Calculated properties

Hg4SeSTe2 (P4/mmm)
functional: PBE
remark: doubtful: it includes the strain energy of another functional's geometry
enthalpy of formation: 0.0 eV per atom

rock-salt tin monophosphide
functional: AM05
density of electronic states g(E) within roughly 0.2 eV on either side of the Fermi level: 0.312 states/eV per atom
mean Fermi velocity ⟨vF⟩: 14.34 10⁵ m/s

Sn2STe (P4/mmm)
functional: PBE
mass density: 5.658 g/cc
average nearest-neighbor distance ⟨dNN⟩: 3.076 Å
cell length a: 4.350 Å
c-axis length: 6.159 Å
average nearest-neighbor distance at the 6-coordinate Sn site: 3.077 Å

YFe3 (R-3m), +0.75% axial strain in the [0001] direction
functional: r²SCAN
total magnetic moment per atom: 1.6 μB per atom
expt.: unstrained YFe3 (R-3m): saturation moment per atom 1.31 μB

SrAgOF (P4/nmm)
functional: PBE0@PBE
calculated energy gap: 2.3 eV

In3Al2P2As3 (R3m), using the In3Ga2P2As3 cell parameters
functional: PBEsol
calculated minimum direct energy gap: 0.556 eV

TiNiGe (F-43m), on the lattice of TiNiSn
functional: MACE-MPA-0+D3(BJ) (machine-learned potential)
longitudinal wave speed cL in a polycrystal: 4.900 km/s
aggregate shear-wave velocity VS: 2.877 km/s
Debye characteristic temperature from elastic data: 369.7 K

Ag3Al5 (P4/mmm)
functional: EAM (force field)
second-order elastic constant C44: 35.07 GPa
Poisson's ratio (Voigt–Reuss–Hill average): 0.371
longitudinal wave speed cL in a polycrystal: 4.950 km/s
aggregate shear-wave velocity VS: 2.244 km/s
Debye characteristic temperature from elastic data: 294.7 K

karrooite (magnesium dititanate) (Cmcm), at 5 gigapascals
functional: HSE06
calculated minimum direct energy gap: 4.487 eV
expt.: MgTi2O5 (Cmcm) at ambient pressure: band gap 3.6 eV (298 K)

In2Al2PSb3 (Pmm2)
functional: PBE
remark: doubtful: the gap is so narrow that the bands may be inverted
electron effective mass m*: 0.03 m₀

SbB5P6 (Cm)
functional: PBE+SOC
calculated energy gap: 0.0 eV

β-NbRu, using the HfRu cell parameters
functional: LDA
remark: doubtful; without LO-TO splitting
highest optical phonon frequency at Γ: 88 cm⁻¹